crystal  symmetry  case  functional  absolute Raman efficiency of the dominant line in the 120–400 cm⁻¹ window [10⁻⁹ per cm and steradian]  total Raman dS/dΩ (non-LO modes, 120–400 cm⁻¹) [10⁻⁹ per cm and steradian]  fraction of the full spectrum's integrated Raman intensity due to the strongest line from 120 to 400 cm⁻¹ [%]  highest Γ-point phonon frequency without LO–TO splitting [cm^-1]  lab value
LiAgGe2Cl6  Pa-3  window: 120 400  DFT (r2SCAN)  311.0  766.2  24  369  -
NbAsO4  Pna2_1  window: 120 400  DFT (r2SCAN)  944.6  4065.6  12  934  -
HfO2  Pbca  window: 120 400  DFT (r2SCAN)  18.0  136.9  4  797  HfO2 (P21/c): highest zone-centre phonon 773 cm⁻¹ (Raman scattering)
CaV2O6  P-3  window: 120 400  DFT (r2SCAN)  349.3  1427.9  14  1021  CaV2O6 (C2/m): highest zone-centre phonon 958 cm⁻¹ (powder, Raman spectroscopy)